Calculated properties

[HSE06 hybrid DFT] ScPb2NbO6 in Pmm2, -3% biaxial strain in the (010) plane: calculated smallest direct gap = 3.543 eV; vs observed: unstrained ScPb2NbO6 (alloy, Pm-3m): band gap 3.2 eV (optical absorption edge)
[GW (G0W0 from PBEsol)] ordered Mg0.5Zn0.5O in No. 166, -1% uniaxial strain along [0001]: calculated smallest direct gap = 5.043 eV; vs observed: Mg0.5Zn0.5O (alloy, P63mc): band gap 4.5 eV (film)
[PBE0@PBE] Rb4HCl3 in No. 123: calculated smallest direct gap = 5.312 eV
[HSE06 hybrid DFT] AgCu2Cl3 in I-4m2: calculated smallest direct gap = 2.068 eV
[DFT-LDA] SnPbSeTe in No. 160, -1.2% uniaxial strain along [0001] (remark: doubtful: the gap is so narrow that the bands may be crossed or inverted): calculated smallest direct gap = 0.146 eV
[PBE0] rock-salt BaO in Fm-3m: calculated smallest direct gap = 4.154 eV; vs observed: smallest direct gap 3.98 eV (NaCl type, single crystal, 2 K, direct gap at X point)
[HSE06@PBE] β-GaAlO3, +5.4% shear strain between [010] and [001]: calculated smallest direct gap = 5.381 eV; vs observed: GaAlO3 (alloy, R-3c): band gap 6.45 eV (film, XPS energy-loss onset)
[DFT (PBEsol)] cubic LaAlO3, +3% biaxial strain in the (111) plane: calculated smallest direct gap = 3.249 eV; vs observed: unstrained LaAlO3 (R-3c): band gap 5.6 eV (single crystal, optical measurement)